At the r2SCAN level, the point defect Ge_C (next to 2 Mo, 1 Ti and 3 Zr) in MoTiZr2C4 (P-1) (1 out of 16) shows a density of electronic states g(E) within roughly 0.4 eV on either side of the Fermi level of 0.300 states/eV per atom. At the PBEsol level, the neutral point defect V_Se (site 1 of 3) in Zn2SeTe (Cm) (36-atom supercell) shows a mean radial shift ⟨Δr⟩ of the defect's first neighbours (negative if inward) of -0.223 Å and a largest host-atom relaxation distance of 1.128 Å. At the PBEsol level, a (100)-oriented Cd5STe4 surface (I-4m2) (film thickness 4.5 Å) shows an electron affinity χ of 3.73 eV. At the WC level, a (110)-oriented Co4Fe surface (I4/m) (film thickness 13.2 Å) shows a vacuum work function of 4.05 eV. According to r2SCAN, Sr2KCsSTe2 (Cm) has a mass density of 3.715 g/cm3, an average distance from each atom to its closest neighbor of 3.098 Å, a unit-cell parameter a of 16.43 Å, a b of 5.290 Å, a lattice constant c of 7.090 Å and a lattice angle β of the conventional cell of 113.0 deg. According to MACE-MPA-0 (machine-learned potential), the neutral point defect V_In in InAg2Sr5 (Fmmm) (32-atom host supercell, chemical potentials taken from the elemental phases) has a formation enthalpy of 1.34 eV. At the rev-vdW-DF2 level, Cd substituting for Mg in MgCuIn4 (I4/mcm) (1 in 4) shows a density of electronic states g(E) within roughly 0.4 eV on either side of the Fermi level of 0.315 states/eV per atom. According to TASK, the neutral point defect Mn_Sb (4-fold site) in MnCaSb2 (P4/nmm) (32-atom supercell) (remark: not the ground state) has a spin polarization around the Fermi energy of -9.27 % and a largest single-site spin moment (m_max) of 4.440 μ_B. According to LDA, the neutral point defect In_Al in AlIn3Sb4 (Pm) (32-atom supercell) has a calculated energy separation between the highest filled and lowest empty states of 0.018 eV. According to optB88-vdW, B20 nickel monosilicide (P213) has a density of electronic states g(E) within roughly 0.4 eV on either side of the Fermi level of 0.346 states/eV per atom. Experimentally, TaTe2 (C2/m) has a volume of 26.32 Å³/atom (diffraction). At the LDA level, 1T'-tantalum ditelluride (C2/m) shows a volume per atom of 25.1 Å³/atom. According to HSE06, the (001) surface of CeO (Fm-3m) (7.4 Å film) (remark: doubtful: it includes the strain energy of another functional's geometry) has a surface energy of 1.14 J/m^2. At the PET-OMat-S (machine-learned potential) level, the neutral point defect Hf_i in Ga3Pt4HfCa2 (P-4m2) (30-atom host supercell, chemical potentials taken from the elemental phases) shows a formation enthalpy of 2.41 eV. At the BLYP level, the neutral point defect F_i in SnGe2 (Pmm2) (supercell size: 24 atoms, chemical potential limit: Sn-rich) (remark: doubtful: it includes the strain energy of another functional's geometry) shows a formation enthalpy of -2.19 eV. At the HISS level, a (001)-oriented Nb2Ti3C4 surface (C2/m) (film thickness 19.6 Å) shows a density of electronic states g(E) within roughly 0.2 eV on either side of the Fermi level of 0.308 states/eV per atom. According to MS1, the (11-20) surface of Hf3Ti2In3 (P63/mcm) (8.2 Å film) has a density of electronic states g(E) within roughly 0.2 eV on either side of the Fermi level of 1.441 states/eV per atom. At the PBEsol level, Mn substituting for Sc (site 2 of 5) in Sc12FeAl3 (P4/mmm) (1 in 24) shows a substitution energy of 0.74 eV. According to r2SCAN, a (100)-oriented MgCaBa6 surface (I4/mmm) (film thickness 6.4 Å) has a density of electronic states g(E) within roughly 0.2 eV on either side of the Fermi level of 1.086 states/eV per atom. According to PBEsol, Sn substituting for Si in Nb3Si2 (P4/mbm) (1 in 12) has a density of electronic states g(E) within roughly 0.4 eV on either side of the Fermi level of 0.594 states/eV per atom. At the PET-OMat-S (machine-learned potential) level, the neutral point defect V_S (site 4 of 4) in MnCu4Si2S7 (P1) (28-atom host supercell, chemical potentials taken from the elemental phases) shows a formation enthalpy of 2.47 eV. At the r2SCAN level, the point defect Sc_Zr in hexagonal zirconium monophosphide (Sc doping level: 25%) shows a density of electronic states g(E) within roughly 0.4 eV on either side of the Fermi level of 0.339 states/eV per atom. According to HSE06, the neutral point defect V_Si (site 3 of 3) in Ni2Co2Si3Ge5 (Cm) (36-atom supercell) has a density of electronic states g(E) within roughly 0.4 eV on either side of the Fermi level of 0.238 states/eV per atom. At the N12 level, MnCaCsCl6 (C2) (remark: doubtful: it includes the strain energy of another functional's geometry) shows an E_f of -1.60 eV/atom. According to LDA, Cu4Sc3Ge4 (Immm) has a density of electronic states g(E) within roughly 0.4 eV on either side of the Fermi level of 0.272 states/eV per atom. At the r2SCAN level, Ga4Co5Mn (P4/mmm) (remark: doubtful) shows a density of electronic states g(E) within roughly 0.2 eV on either side of the Fermi level of 0.356 states/eV per atom, a spin polarization around the Fermi energy of 12.72 % and a largest single-site spin moment (m_max) of 3.357 μ_B. According to N12, HgZnBa4AsP3 (P1) (remark: doubtful: it includes the strain energy of another functional's geometry) has an energy relative to the composition-weighted average of Ba4Hg2AsP3 and Ba4Zn2AsP3 in their P1 forms of 6.443 meV/atom. At the vdW-DF level, AlCo4Ti3 (P4/mmm) shows a density of electronic states g(E) within roughly 0.4 eV on either side of the Fermi level of 0.833 states/eV per atom, a spin polarization around the Fermi energy of 24.58 % and a largest single-site spin moment (m_max) of 0.765 μ_B. At the r2SCAN level, the neutral point defect Sc_i in NiSc7I12 (R-3) (40-atom host supercell, chemical potentials taken from the elemental phases) shows a formation enthalpy of 1.24 eV. At the OFR2 level, the point defect Ag_Pd in B20 AlPd (1 out of 16) shows a density of electronic states g(E) within roughly 0.4 eV on either side of the Fermi level of 0.224 states/eV per atom. At the PBEsol level, the point defect Cd_Bi in bismuth oxyselenide (I4/mmm) (1 out of 10) shows a calculated maximum bandgap in the neighbourhood of the Fermi energy of 0.792 eV and a calculated energy separation between the highest filled and lowest empty states of 0.000 eV. According to PET-OMat-S (machine-learned potential), SrTe3 (P-421m) has a lowest ω_opt(Γ) (< 0 if imaginary) of 31.07 cm⁻¹. At the r2SCAN+rVV10 level, a (001)-oriented NiNbAs surface (Pnma) (film thickness 14.4 Å) shows a vacuum work function of 4.09 eV.